- antifluorite Na$_2$S: PET-OMAD-S (machine-learned potential) volume per atom 23.0 A^3/atom [measured: volume 23.39 Å³/atom (diffraction)]